DFT results

| Formula | Symmetry | System | Theory | Remark | Result | expt. |
|---|---|---|---|---|---|---|
| D019 Ni3Sn | - | - | r2SCAN | - | average DOS within approximately ±0.2 eV of the Fermi level 0.579 states/eV per atom | - |
| 1T-palladium diselenide | P-3m1 | at a pressure of 4 GPa | vdW-DF-C09 | doubtful: the k-mesh, or the interpolation on it, may be too coarse | min. optical phonon freq. at Γ (imag. as negative) 126.4 cm^-1 | - |
| cesium tin chloride | I4/mcm | - | LDA | - | cell volume per atom 31.4 Å³/atom | CsSnCl3 (Pm-3m): volume = 33.35 Å³/atom (diffraction) |
| MnNi5 | Cmmm | on the lattice of TaNi5 | MACE-MPA-0 (machine-learned potential) | - | min. optical phonon freq. at Γ (imag. as negative) 144.7 cm^-1 | - |
| InAl3BP5 | R3m | - | PBEsol | doubtful: the gap is so narrow that the bands may be inverted | electron effective mass m* 0.19 m_e | - |
| CoPdNi4 | P2/m | - | r2SCAN+rVV10 | doubtful: the cells may be in different spin or electronic states, so their differences needn't come from the stated change | cell volume per atom 11.3 Å³/atom | - |
| HfVCN | Pmn21 | - | BEEF-vdW | - | ΔH_f -0.72 eV/atom | - |
| Y2Ge2O7 | C2/m | -1% biaxial strain in the (001) plane | GW (G₀W₀@r2SCAN) | - | theoretical minimum direct energy gap 6.550 eV | - |
| rock-salt silver chloride | Fm-3m | uniaxially strained by +1.6% along [111] | PBEsol+D3 | - | theoretical energy band gap 0.70 eV | unstrained AgCl (Fm-3m): band gap = 3.25 eV (indirect) |
| Si2Se3S | C2 | - | GLLB-SC | - | electron effective mass m* 0.51 m_e | - |
| Rb2MgSiSe4 | I-42m | cell parameters taken from Rb2MgSiS4 | DD-RSH-CAM | - | theoretical energy band gap 4.54 eV | - |
| Fe3Zn | R-3m | - | PBEsol+SOC | - | theoretical energy band gap 0.00 eV | - |
| CuGeF6 | P-1 | - | SevenNet-0 (machine-learned potential) | - | ΔH_f -2.03 eV/atom | - |
| LaZn4In | Cmmm | - | r2SCAN | - | volumetric mass density 7.344 g/cm^3; mean NN distance 2.730 angstrom; unit cell dimension a 5.376 angstrom; b-axis length 10.16 angstrom; lattice constant c 4.267 angstrom; mean first-shell distance ⟨R⟩ for the Zn site 2.804 angstrom | - |
| C49 TiSi2 | Cmcm | - | vdW-DF-cx | - | ΔH_f -0.63 eV/atom | TiSi2 (Fddd): formation enthalpy = -171 kJ/mol (solute-solvent drop calorimetry) |
| SnMoS4 | R3m | - | r2SCAN+D3(BJ) | - | cell volume per atom 20.1 Å³/atom | - |